Computed values

DFT (r2SCAN) run on SiSn (I-4m2), at 6 GPa finished: lattice parameter a = 5.212 Å, unit-cell parameter c = 2.955 Å, density ρ = 6.072 g/cc, ⟨d_NN⟩ = 2.709 Å, shortest Si nearest-neighbour distance = 2.709 Å, longest Si–X distance (X = first-shell neighbor) = 2.955 Å
DFT (r2SCAN) run on monoclinic AgAuBi2K4 (C2/m, No. 12), +0.5% biaxial strain in the (100) plane finished: lattice parameter a = 8.184 Å, unit cell dimension b = 10.71 Å, unit-cell parameter c = 6.502 Å, density ρ = 5.121 g/cc, ⟨d_NN⟩ = 3.199 Å, shortest Au nearest-neighbour distance = 2.762 Å
DFT-PBE run on orthorhombic O4RuV (Cmmm, No. 65), at 5 GPa finished: lattice parameter a = 6.623 Å, unit cell dimension b = 6.531 Å, unit-cell parameter c = 2.788 Å, density ρ = 5.948 g/cc, ⟨d_NN⟩ = 1.909 Å, ⟨d⟩ from the V site to its 6 NNs = 1.899 Å
DFT (r2SCAN) run on tetragonal NbO4Ti (I-4m2, No. 119), +0.8% uniaxial strain along [110] finished: lattice parameter a = 3.912 Å, unit-cell parameter c = 9.734 Å, density ρ = 4.565 g/cc, ⟨d_NN⟩ = 2.000 Å, shortest Ti nearest-neighbour distance = 2.002 Å, longest Ti–X distance (X = first-shell neighbor) = 2.029 Å
DFT (r2SCAN) run on Pb3HfNb2O9 (Cmmm), +1.2% biaxial strain in the (001) plane finished: lattice parameter a = 5.856 Å, unit cell dimension b = 17.47 Å, unit-cell parameter c = 4.047 Å, density ρ = 9.064 g/cc, ⟨d_NN⟩ = 2.206 Å, shortest Hf nearest-neighbour distance = 2.024 Å
DFT-PBE run on hexagonal CdLi (P-6m2, No. 187) finished: lattice parameter a = 3.099 Å, unit-cell parameter c = 4.794 Å, density ρ = 4.971 g/cc, ⟨d_NN⟩ = 2.991 Å
DFT-PBEsol run on trigonal AlGaInSb3 (P3m1, No. 156), -2% uniaxial strain along [1-100] finished: lattice parameter a = 4.372 Å, unit-cell parameter c = 10.89 Å, density ρ = 5.238 g/cc, ⟨d_NN⟩ = 2.674 Å, shortest Ga nearest-neighbour distance = 2.655 Å, longest Ga–X distance (X = first-shell neighbor) = 2.683 Å
DFT (r2SCAN) run on Sn3Si2 (Cm), -2% biaxial strain in the (001) plane finished: lattice parameter a = 13.98 Å, unit cell dimension b = 4.240 Å, unit-cell parameter c = 10.59 Å, density ρ = 4.931 g/cc, ⟨d_NN⟩ = 2.511 Å, shortest Sn nearest-neighbour distance = 2.550 Å
PBE+D3(BJ) run on monoclinic Al4Se3Te3 (P2/m, No. 10), -0.75% biaxial strain in the (001) plane finished: lattice parameter a = 6.561 Å, unit cell dimension b = 3.792 Å, unit-cell parameter c = 9.689 Å, density ρ = 5.110 g/cc, ⟨d_NN⟩ = 2.580 Å, shortest Te nearest-neighbour distance = 2.641 Å
DFT (r2SCAN) run on tetragonal KLaO6Sn2 (P4/mmm, No. 123), at 7.5 GPa finished: lattice parameter a = 3.998 Å, unit-cell parameter c = 8.066 Å, density ρ = 6.588 g/cc, ⟨d_NN⟩ = 2.156 Å, shortest K nearest-neighbour distance = 2.827 Å, longest K–X distance (X = first-shell neighbor) = 3.014 Å
DFT-PBE run on monoclinic Ge2HfNbSi2 (C2, No. 5), -0.5% uniaxial strain along [010] finished: lattice parameter a = 5.051 Å, unit cell dimension b = 8.637 Å, unit-cell parameter c = 5.127 Å, density ρ = 8.062 g/cc, ⟨d_NN⟩ = 2.645 Å, shortest Hf nearest-neighbour distance = 2.680 Å
DFT-PBE run on tetragonal bismuth tantalate (I-4m2, No. 119), at 5 GPa finished: lattice parameter a = 3.966 Å, unit-cell parameter c = 11.92 Å, density ρ = 8.042 g/cc, ⟨d_NN⟩ = 2.034 Å, ⟨d⟩ from the Ta site to its 6 NNs = 1.999 Å; vs experimental value: BiTaO4 (phase not stated) at ambient pressure: density 9.149 g/cm³ (from XRD lattice parameters)
PBE+U run on orthorhombic BiKO7V2 (Pmc2_1, No. 26) finished: lattice parameter a = 10.96 Å, unit cell dimension b = 5.177 Å, unit-cell parameter c = 5.256 Å
DFT-PBEsol run on monoclinic germanium carbide (Cm, No. 8), +1.2% uniaxial strain along [010] finished: lattice parameter a = 10.11 Å, unit cell dimension b = 2.972 Å, unit-cell parameter c = 6.888 Å, density ρ = 5.668 g/cc, ⟨d_NN⟩ = 1.855 Å, shortest Ge nearest-neighbour distance = 1.938 Å
DFT-PBE run on orthorhombic AsCoRh (Pnma, No. 62), +1.2% uniaxial strain along [010] finished: lattice parameter a = 5.920 Å, unit cell dimension b = 3.833 Å, unit-cell parameter c = 6.987 Å, density ρ = 9.920 g/cc, ⟨d_NN⟩ = 2.354 Å, shortest As nearest-neighbour distance = 2.299 Å; vs experimental value: AsCoRh (Pnma): a = 5.918, b = 3.746, c = 7.029 Å (diffraction, on the paper's own axes)
DFT-PBE run on Sr2HfZrO6 (I4/m), -1% biaxial strain in the (110) plane finished: lattice parameter a = 5.787 Å, unit-cell parameter c = 8.289 Å, density ρ = 6.473 g/cc, ⟨d_NN⟩ = 2.186 Å, shortest Zr nearest-neighbour distance = 2.077 Å, longest Zr–X distance (X = first-shell neighbor) = 2.118 Å
PBE+U run on orthorhombic Mn2NdO8Sr3 (Amm2, No. 38) finished: lattice parameter a = 5.528 Å, unit cell dimension b = 5.522 Å, unit-cell parameter c = 12.39 Å
PBE+D3(BJ) run on trigonal Bi2SeTe (P3m1, No. 156), +2.25% biaxial strain in the (0001) plane finished: lattice parameter a = 4.416 Å, unit-cell parameter c = 22.54 Å, density ρ = 8.175 g/cc, ⟨d_NN⟩ = 3.035 Å, shortest Bi nearest-neighbour distance = 2.926 Å, longest Bi–X distance (X = first-shell neighbor) = 3.402 Å
DFT-PBE run on rhombohedral CdMgS2 (R-3m, No. 166), +0.75% biaxial strain in the (0001) plane finished: lattice parameter a = 3.826 Å, unit-cell parameter c = 18.51 Å, density ρ = 4.265 g/cc, ⟨d_NN⟩ = 2.671 Å, shortest Cd nearest-neighbour distance = 2.743 Å, longest Cd–X distance (X = first-shell neighbor) = 2.743 Å
DFT-PBEsol run on tetragonal O6Sr2TiZr (I4/m, No. 87) finished: lattice parameter a = 5.618 Å, unit-cell parameter c = 8.085 Å, density ρ = 5.340 g/cc, ⟨d_NN⟩ = 2.099 Å, shortest Sr nearest-neighbour distance = 2.594 Å, longest Sr–X distance (X = first-shell neighbor) = 3.099 Å
DFT-PBE run on AgCrSSe (R3m) finished: lattice parameter a = 3.651 Å, unit-cell parameter c = 20.72 Å, density ρ = 5.642 g/cc, ⟨d_NN⟩ = 2.455 Å, shortest Se nearest-neighbour distance = 2.562 Å, longest Se–X distance (X = first-shell neighbor) = 2.802 Å
DFT (r2SCAN) run on GeBi2Te4, sheet finished: lattice parameter a = 4.319 Å, ⟨d_NN⟩ = 3.022 Å, thickness d from the bottommost to the topmost atom = 11.34 Å, shortest Ge nearest-neighbour distance = 2.839 Å, longest Ge–X distance (X = first-shell neighbor) = 2.839 Å
DFT-PBE run on A-site-ordered perovskite CaMn3O12V4 finished: lattice parameter a = 7.433 Å, density ρ = 4.858 g/cc, ⟨d_NN⟩ = 2.004 Å; vs experimental value: a = 7.407 Å (cubic AA'3B4O12-type perovskite)
DFT-PBE run on 14H-silicon carbide (P3m1, No. 156) finished: lattice parameter a = 3.100 Å, unit-cell parameter c = 35.49 Å, density ρ = 3.156 g/cc, ⟨d_NN⟩ = 1.898 Å, minimum distance from Si to any other atom = 1.897 Å; vs experimental value: a = 3.08, c = 35.277 Å (diffraction); SiC (moissanite (hexagonal), P63mc): density 3.2 g/cm³
DFT-PBE run on Ge5SiN8 (I-4), -1.5% biaxial strain in the (001) plane finished: lattice parameter a = 6.730 Å, unit-cell parameter c = 6.877 Å, density ρ = 5.367 g/cc, ⟨d_NN⟩ = 1.813 Å, shortest Si nearest-neighbour distance = 1.762 Å, longest Si–X distance (X = first-shell neighbor) = 1.762 Å
DFT-PBEsol run on PbCdSSe (R3m), -2% uniaxial strain along [0001] finished: lattice parameter a = 4.101 Å, unit-cell parameter c = 19.53 Å, density ρ = 7.540 g/cc, ⟨d_NN⟩ = 2.810 Å, shortest Se nearest-neighbour distance = 2.827 Å, longest Se–X distance (X = first-shell neighbor) = 3.003 Å
DFT-PBEsol run on cubic zirconium nitride fluoride (F-43m, No. 216) finished: lattice parameter a = 5.153 Å, density ρ = 6.029 g/cc, ⟨d_NN⟩ = 2.231 Å, shortest F nearest-neighbour distance = 2.231 Å, longest F–X distance (X = first-shell neighbor) = 2.231 Å
DFT-PBE run on hexagonal GaMnNd3S7 (P6_3, No. 173) finished: lattice parameter a = 10.02 Å, unit-cell parameter c = 6.157 Å; vs experimental value: a = 9.91, c = 6.07 Å
DFT-PBEsol run on monoclinic Al5As5Ga3N3 (Cm, No. 8), +1.5% biaxial strain in the (100) plane finished: lattice parameter a = 23.10 Å, unit cell dimension b = 3.868 Å, unit-cell parameter c = 6.735 Å, density ρ = 4.200 g/cc, ⟨d_NN⟩ = 2.155 Å, shortest Ga nearest-neighbour distance = 1.935 Å
DFT-PBEsol run on Mn3PtN (P-4m2), -1.2% biaxial strain in the (001) plane finished: lattice parameter a = 3.805 Å, unit-cell parameter c = 3.844 Å, density ρ = 11.16 g/cc, ⟨d_NN⟩ = 2.053 Å, shortest N nearest-neighbour distance = 1.906 Å, longest N–X distance (X = first-shell neighbor) = 1.922 Å
DFT-PBE run on trigonal S3SeZn4 (P3m1, No. 156), +2% biaxial strain in the (0001) plane finished: lattice parameter a = 3.978 Å, unit-cell parameter c = 25.23 Å, density ρ = 4.194 g/cc, ⟨d_NN⟩ = 2.380 Å, shortest S nearest-neighbour distance = 2.357 Å, longest S–X distance (X = first-shell neighbor) = 2.410 Å
DFT (r2SCAN) run on orthorhombic AuCu2Sn (Pmmn, No. 59) finished: lattice parameter a = 4.388 Å, unit cell dimension b = 5.838 Å, unit-cell parameter c = 4.918 Å, density ρ = 11.67 g/cc, ⟨d_NN⟩ = 2.699 Å, shortest Sn nearest-neighbour distance = 2.759 Å